DFT results

indium gallium aluminum nitride (In2Ga3Al3N8) [Pm, no. 6], 53% unlike-species pairs, Pm ordering by DFT (r2SCAN) → ρ 5.452 g/cm^3, ⟨dNN⟩ 1.930 Å, a 5.607 Å, unit-cell parameter b 3.237 Å, c-axis length 10.60 Å, conventional unit-cell parameter β 90.04 degrees
ZrSiO4 [F-43m, no. 216] by DFT (PBE) → ρ 2.137 g/cm^3, ⟨dNN⟩ 1.688 Å, a 8.290 Å, avg. NN distance at the Zr site (4 neighbors) 1.955 Å; vs expt.: ZrSiO4 (zircon, I41/amd): density 4.7 g/cm³ (298 K)
Bi2O2Te [I4/mmm, no. 139] by DFT (PBEsol) → ρ 9.651 g/cm^3, ⟨dNN⟩ 2.549 Å, a 3.969 Å, c-axis length 12.62 Å, avg. NN distance at the Te site (20 neighbors) 3.645 Å; vs expt.: a = 3.98, c = 12.7 Å (tetragonal layered)
TiSTe [P-6m2, no. 187] by PBE+D3(BJ) → ρ 5.363 g/cm^3, ⟨dNN⟩ 2.606 Å, a 3.412 Å, c-axis length 12.75 Å, avg. NN distance at the Ti site (6 neighbors) 2.606 Å
barium zirconium titanium oxide (Ba2ZrTiO6) [Fm-3m, no. 225], biaxial ε∥ = +1%, (001) plane by DFT (PBEsol) → ρ 6.176 g/cm^3, ⟨dNN⟩ 2.175 Å, d_min(Ti–first shell) 1.962 Å, first-shell Ti bond distance (max.) 2.000 Å, (001) out-of-plane strain -0.587 %
Ta-Co compound TaCo3 [P3m1, no. 156], at 5 gigapascals by DFT (PBEsol) → ρ 12.91 g/cm^3, ⟨dNN⟩ 2.392 Å, minimum distance from Co to any other atom 2.255 Å; vs expt.: TaCo3 (α, Cu3Au type, Pm-3m) at ambient pressure: density 12.25 g/cm³ (X-ray density, metastable phase, X-ray diffraction)
MoOSe [P213, no. 198] by DFT (PBEsol) → ρ 7.370 g/cm^3, ⟨dNN⟩ 2.232 Å, a 5.562 Å, avg. NN distance at the Mo site (3 neighbors) 2.057 Å
TaRu3 [Pm-3m], +0.5% uniaxial strain along [110] by DFT (r2SCAN) → ρ 13.77 g/cm^3, first-shell Ru bond distance (max.) 2.755 Å
Pt3S2Se4 [C2/m], C2/m order with 39% unlike pairs by PBE+D3(BJ) → ρ 9.402 g/cm^3, ⟨dNN⟩ 2.465 Å, a 11.53 Å, unit-cell parameter b 3.707 Å, c-axis length 7.989 Å, conventional unit-cell parameter β 92.67 degrees
Sb2B3N5 [Fmm2, no. 42] by rev-vdW-DF2 → ρ 4.677 g/cm^3, ⟨dNN⟩ 1.585 Å, a 6.499 Å, unit-cell parameter b 14.43 Å, c-axis length 5.239 Å, avg. NN distance at the Sb site (3 neighbors) 2.163 Å
mercury thallium telluride (HgTl2Te4) [I-4, no. 82] by DFT (r2SCAN) → ρ 7.164 g/cm^3, ⟨dNN⟩ 2.865 Å, a 6.363 Å, c-axis length 12.82 Å, avg. NN distance at the Tl site (4 neighbors) 2.894 Å
rubidium gold antimonide (Rb5AuSb2) [R-3m, no. 166] by DFT (PBE) → ρ 4.236 g/cm^3, ⟨dNN⟩ 3.363 Å, a 6.275 Å, c-axis length 29.93 Å, mean first-shell distance ⟨R⟩ for the Rb site 4.024 Å
B2 NiAl [Pm-3m], +0.75% biaxial strain in the (001) plane by DFT (PBEsol) → ρ 6.041 g/cm^3, ⟨dNN⟩ 2.483 Å, d_min(Al–first shell) 2.483 Å, first-shell Al bond distance (max.) 2.483 Å, (001) out-of-plane strain -1.106 %; vs expt.: unstrained NiAl (Pm-3m): density 5.86 g/cm³
indium gold phosphide (In3AuP4) [Pmmm, no. 47] by DFT (PBEsol) → ρ 6.804 g/cm^3, ⟨dNN⟩ 2.711 Å, a 3.766 Å, unit-cell parameter b 3.838 Å, c-axis length 11.23 Å, avg. NN distance at the Au site (8 neighbors) 2.634 Å
zinc-blende BP by DFT (PBE) → ρ 2.953 g/cm^3, ⟨dNN⟩ 1.969 Å, a 4.547 Å, avg. NN distance at the B site (4 neighbors) 1.969 Å; vs expt.: density 2.97 g/cm³ (cubic), a = 4.538 Å
titanium iridium silicide (TiIrSi) [Pnma, no. 62] by DFT (PBEsol) → ρ 10.40 g/cm^3, ⟨dNN⟩ 2.472 Å, a 6.208 Å, unit-cell parameter b 3.841 Å, c-axis length 7.184 Å, avg. NN distance at the Ir site (4 neighbors) 2.392 Å